Computed values

ordered Na0.5K0.5In0.5Ga0.5F3 in F-43m | r2SCAN meta-GGA | volume 14.3 Å³ per atom
HP1-SiS2 in P2_1/c | rVV10 | volume 23.1 Å³ per atom [experiment: SiS2 (I-42d): volume = 21.34 Å³/atom (diffraction)]